[CHGNet 0.3.0 (machine-learned potential)] alpha-Sr2VO4 [#139], +0.75% biaxial strain parallel to (001): volume = 13.8 Å³ per atom [observed: unstrained Sr2VO4 (I4/mmm): volume 13.22 Å³/atom (diffraction)]
[DFT-PBEsol] Ca2Ag2GaSn3 [Cm], at 0.5 GPa: density of states within about 0.2 eV of the Fermi level = 0.379 states/eV per atom
[DFT (r2SCAN)] V2MoTe6 [C2/m], +1.5% uniaxial strain along [100]: theoretical band gap = 0.00 eV
[DFT-PBEsol] BeMg3TeS3 [#38]: mean electron mass = 0.31 electron masses
[MACE-MPA-0 (machine-learned potential)] Gd2Li2In [#127] (remark: without LO-TO splitting): top optical phonon = 382 cm⁻¹
[HSE12s+SOC] ZrPtGe [#62]: density of states within about 0.4 eV of the Fermi level = 0.168 states/eV per atom
[GAM] In3Al2N4As [#44], +1.6% biaxial strain parallel to (001), zero out-of-plane strain: theoretical band gap = 0.00 eV
[OFR2] As4Te3 [#166], +0.8% biaxial strain parallel to (0001): density of states within about 0.2 eV of the Fermi level = 0.072 states/eV per atom
[r2SCAN+D3(BJ)] silicon diselenide (SiSe2) [#164], keeping the SiS2 lattice: elastic constant C33 = 106.8 GPa, elastic constant C44 = 19.40 GPa, Poisson's ratio (Hill average) = 0.277
[hybrid DFT (HSE06)] Li3CeSb2 [P-3m1]: net moment = 0.17 μB per atom
[hybrid DFT (HSE06)] Ti2IrAl5 [C2/m]: elastic Debye temperature = 480.7 K
[r2SCAN+D3(BJ)] LiO2Cl [#138]: volume = 13.5 Å³ per atom [observed: volume 14.35 Å³/atom (293 K, diffraction)]
[HISS] Cd2FeHgTe4 [#25]: net moment = 0.00 μB per atom
[DFT-PBEsol] chromium diarsenide (CrAs2) [#36]: energy of formation = -0.14 eV per atom
[hybrid DFT (HSE06)] Ag2ZnSiS2Te2 [#6]: density = 5.145 g/cm³, mean distance to the nearest neighbour = 2.370 Å, lattice constant a = 7.427 Å, lattice constant b = 8.110 Å, lattice constant c = 7.479 Å, β of the conventional cell = 115.8 °
[PET-OMAD-S (machine-learned potential)] TiMoPtSi3 [#38], under uniaxial strain of +1.2% in the [001] direction: volume = 14.3 Å³ per atom
[DFT (LDA)] C14H12CoN2O10 [P-1], at 8 GPa: theoretical band gap = 0.00 eV
[DFT-PBEsol] Al2SbP [#122], pressurized to 2 GPa: median energy of the optical transitions = 3.969 eV
[optB88-vdW] polonium (Po) [#166] (remark: doubtful): bulk modulus = 46 GPa
[vdW-DF2] Ti2WC2 [#127]: density of states within about 0.2 eV of the Fermi level = 0.293 states/eV per atom
[DFT-PBEsol] HfZr2NiSi4 [#6]: energy of formation = -0.68 eV per atom
[HSEsol+SOC] La2Sc2HfZrPt4 [#21], [100]–[001] shear strain: +4.5%: theoretical band gap = 0.00 eV
[HSEsol] FeNiPt2 [#2]: net moment = 1.29 μB per atom
[SevenNet-l3i5 (machine-learned potential)] Sr4PbO5 [#139]: elastic constant C44 = 43.66 GPa, Poisson's ratio (Hill average) = 0.250, longitudinal speed of sound in a polycrystal = 4.927 km/s, transverse speed of sound in a polycrystal = 2.844 km/s, elastic Debye temperature = 360.3 K